Simulation summary

Formula & Space group & System & Theory & Volume [Å³/atom] & experiment \\
\hline
Sn$_6$CoPd & R-3, rhombohedral & - & HSE06 & 23.5 & - \\
C$_4$H$_3$Cl$_2$NS & P2$_1$/c, monoclinic & - & PET-OMAD-S+D3(BJ) (machine-learned potential) & 13.5 & volume = 15.05 Å³/atom (293 K, diffraction) \\
Ba2Si3O8 & C2/m & - & HSE06 & 13.6 & Ba2Si3O8 (P21): volume = 15.67 Å³/atom (diffraction) \\
bcc wolfram & - & - & HSE06 & 15.8 & volume = 15.85 Å³/atom (298 K, diffraction) \\
ordered Ta$_{0.5}$Nb$_{0.5}$ & Pmm2, orthorhombic & - & PET-OMat-S (machine-learned potential) & 18.3 & - \\
TiW$_6$Ta & P4/mmm, tetragonal & - & r²SCAN & 16.0 & - \\
Cu$_3$Ag & C2/m, monoclinic & (001) biaxial strain, ε = +2.4% & LDA & 12.3 & - \\
Bi2OS2 & P4/nmm & at 4 GPa & rev-vdW-DF2 & 20.8 & - \\